DFT results

defect chalcopyrite mercury indium selenide; HSE06; computed energy band gap: 1.5 eV; vs expt.: band gap 1.45 eV
Ba₃Sr₂Ti₅O₁₅ (C2/m); r2SCAN0; computed energy band gap: 4.4 eV; vs expt.: Ba0.6Sr0.4TiO3 (alloy, Pm-3m): optical gap 3.1 eV (ceramic, UV-vis absorption)
hercynite (ferrous aluminate); optB88-vdW; computed energy band gap: 0.0 eV
K₃Nb₂AsSe₁₁ (Cc); revPBE+D3; computed energy band gap: 1.1 eV
PdSe (palladium monoselenide) (P4₂/mbc); B3LYP; computed energy band gap: 1.2 eV; vs expt.: PdSe (B34, P42/m): band gap 0.2 eV (polycrystal, thermal gap, n-type)
Cu2SnS3 (Cc), on the r2SCAN structure; HSE06; computed energy band gap: 0.6 eV
paraelectric SbSI (Pnma), on the r2SCAN+rVV10 structure; PBE0; computed energy band gap: 2.9 eV; vs expt.: optical gap 1.95 eV (paraelectric, 300 K, optical absorption edge)
diamond cubic Si (Fd-3m); r2SCAN0; computed energy band gap: 1.9 eV; vs expt.: band gap 1.12 eV (adamantine, 300 K)
ZnSc₂S₄ thiospinel, on the r2SCAN structure; QSGW with the vertex; computed energy band gap: 2.3 eV; vs expt.: band gap 2.1 eV (powder, 300 K, optical)
Tl4Nb2S11 (P-1), on the r2SCAN+rVV10 structure; r2SCAN0; computed energy band gap: 2.7 eV
zircon-type yttrium vanadate; revPBE+D3; computed energy band gap: 2.9 eV; vs expt.: band gap 3.8 eV (zircon, single crystal, optical absorption and reflectance)
Li₂ZnSnSe₄ (Pc), on the r2SCAN structure; HISS; computed energy band gap: 3.0 eV; vs expt.: band gap 2.0 eV (powder, diffuse reflectance)
K₂WO₄ (potassium orthotungstate) (C2/m); HSE06; computed energy band gap: 6.1 eV
pyrite-type platinum diantimonide (Pa3̄), on the r2SCAN structure; HSE06 with spin-orbit coupling; computed energy band gap: 0.1 eV; vs expt.: band gap 0.11 eV (pyrite, little temperature dependence up to room temperature)
chalcopyrite silver aluminum ditelluride; PBE0; computed energy band gap: 2.7 eV; vs expt.: band gap 2.2 eV (chalcopyrite)
K₂AgIn₃Se₆ (C2/c); PBE+D3; computed energy band gap: 1.1 eV
CdP₄ (cadmium tetraphosphide) (P2₁/c); HSE06; computed energy band gap: 1.0 eV; vs expt.: band gap 1.15 eV (monoclinic, polycrystal, thermal gap from electrical measurements, resistivity and Hall constant)
2H-molybdenum(IV) selenide; PBE; computed energy band gap: 1.4 eV; vs expt.: band gap 1.1 eV (2H, indirect, bulk)
RbY(TeO₃)₂ (Pnma), on the r2SCAN structure; HISS; computed energy band gap: 4.8 eV
Li₂WO₃(TeO₃) (P2₁/c), on the r2SCAN structure; QSGW with the vertex; computed energy band gap: 6.4 eV
NiNb₂O₆ (nickel(II) niobate) (Pbcn); r2SCAN+D4; computed energy band gap: 2.4 eV; vs expt.: band gap 2.2 eV (columbite-type orthorhombic)
NaCl-type argentous fluoride; BEEF-vdW; computed energy band gap: 0.1 eV; vs expt.: band gap 2.8 eV (rocksalt, indirect)
Rb₂AgVS₄ (Fddd), on the r2SCAN+rVV10 structure; DD-r2SCANH with spin-orbit coupling; computed energy band gap: 3.1 eV
RbSn₂Br₅ (I4/mcm), on the r2SCAN+rVV10 structure; CAM-B3LYP; computed energy band gap: 5.7 eV; vs expt.: optical gap 3.08 eV (powder, 295 K, diffuse reflectance)
K₂PdSe₁₀ (Pbam); r2SCAN; computed energy band gap: 1.1 eV
SnP₂S₆ (R3), on the r2SCAN+rVV10 structure; PBEsol-1/2; computed energy band gap: 1.9 eV; vs expt.: band gap 2.3 eV (layered rhombohedral R3, single crystal, UV-Vis-NIR transmission)
siderite (iron(II) carbonate) (R3̄c); r2SCAN0; computed energy band gap: 5.0 eV
BaMnO₃ (barium manganese trioxide) (P6₃mc), on the r2SCAN+U structure; LC-ωPBE; computed energy band gap: 9.3 eV
tetragonal BiOCl (P4/nmm); r2SCANh; computed energy band gap: 3.6 eV; vs expt.: band gap 3.22 eV
willemite-type zinc orthogermanate, on the r2SCAN structure; DD-r2SCANH with spin-orbit coupling; computed energy band gap: 5.7 eV; vs expt.: band gap 4.6 eV (willemite)
1T-VSe2 (P-3m1); HSE06; computed energy band gap: 0.0 eV
chalcopyrite silver thioaluminate, on the r2SCAN structure; r2SCAN's gap plus its shift to 300 K, by r2SCAN's harmonic phonons, and in part a learned potential's expansion of a structure that it relaxed and DFT didn't; computed energy band gap: 2.3 eV; vs expt.: band gap 3.13 eV (single crystal, room-temperature gap)